Formula	Space group	Case	Functional	Remark	Result	experimental value
InGa2PAs2	No. 8	-	r²SCAN	-	mean atomic volume 23.6 Å³ per atom	-
Mo3Co3Al2	R32	at 4 GPa	EAM (force field)	without LO-TO splitting	highest optical phonon frequency at Γ 326 1/cm	-
Lu3ScC2F4	Cm	-	HSE06+D3(BJ)	doubtful	conduction-band effective mass 0.54 m_e	-
Ba2ZrSnO6	No. 123	-	r²SCAN	-	mean atomic volume 14.5 Å³ per atom	-
Hg3As2I2	C2/m	at 2 GPa	vdW-DF2	-	mean atomic volume 34.2 Å³ per atom	-
TaVSn	No. 74	-	N12	-	E_f 0.03 eV/atom	-
BaMn2Sn2	No. 139	-	SCAN+rVV10	-	mean atomic volume 25.9 Å³ per atom	-
HgZnO2	R3m	-	GGA-PBEsol	without LO-TO splitting	highest optical phonon frequency at Γ 570 1/cm	-
Mg6PbO8	No. 225	-	GGA-PBEsol	-	conduction-band effective mass 0.33 m_e	-
VS2IBr	No. 2	on the lattice of NbS2IBr	rVV10	without LO-TO splitting	highest optical phonon frequency at Γ 562 1/cm	-
Zr4CuPdAs6	I-42m	-	HSE	-	mean atomic volume 18.5 Å³ per atom	-
ordered CdSe0.75Te0.25	No. 25	-	GGA-PBEsol	-	mean atomic volume 29.5 Å³ per atom	-
BaMgCu2P2	No. 164	-0.5% biaxial strain in the (11-20) plane	optB86b-vdW	-	density of electronic states g(E) within roughly 0.2 eV on either side of the Fermi level 0.110 states/eV per atom	-
ordered HfSb0.75As0.25Bi	No. 107	-	PET-OMat-S (machine-learned potential)	-	E_f -0.13 eV/atom	-
NaLi2GaI4	I4/mmm	-	HLE16	-	conduction-band effective mass 0.39 m_e	-
ordered GeS0.375Se0.125Te0.5	No. 166	-	GGA-PBEsol	-	elastic tensor component C44 66.34 GPa; Hill-averaged Poisson ratio 0.208; polycrystalline longitudinal sound velocity 4.573 km/s; transverse sound velocity vt of the polycrystalline aggregate 2.775 km/s; elastic Debye temperature θD 322.9 K	-
silver(I) chloride	No. 194	-	HSE	-	theoretical Eg (direct) 2.924 eV	AgCl (Fm-3m): smallest direct gap = 5.1 eV (roughly, at an unstated temperature, from the absorption edge)
Al6N2P3As	No. 156	-	r²SCAN	-	crystallographic density Dx 2.867 g/cc; mean distance to the closest neighbouring atom 2.152 Å; lattice parameter a 3.641 Å; c 18.05 Å; mean radius of the first coordination shell around the aluminum site 2.237 Å	-
sodium zinc arsenate	No. 82	-	r²SCAN	doubtful: two programs disagree under PBEsol	κL along the c axis at 300 K 2.510 W m-1 K-1	-
ordered Sn0.5Ge0.5	No. 12	at 2 GPa	PET-MAD-S 1.6 (machine-learned potential)	without LO-TO splitting	highest optical phonon frequency at Γ 272 1/cm	-
K2BaTa2O7	No. 139	-	r2SCAN+D3(BJ)	-	mean atomic volume 14.6 Å³ per atom	-
CsBr2	No. 12	-	HSE	-	minimum optical phonon frequency ω_min at the Γ point (imaginary modes negative) 16.21 1/cm	-
HfRu2As2	I4/mmm	on the lattice of HfRu2P2	HSE	-	minimum optical phonon frequency ω_min at the Γ point (imaginary modes negative) 96.07 1/cm	-
WC-type hafnium monosulfide	No. 187	-	WC	-	theoretical bandgap energy 0.00 eV	-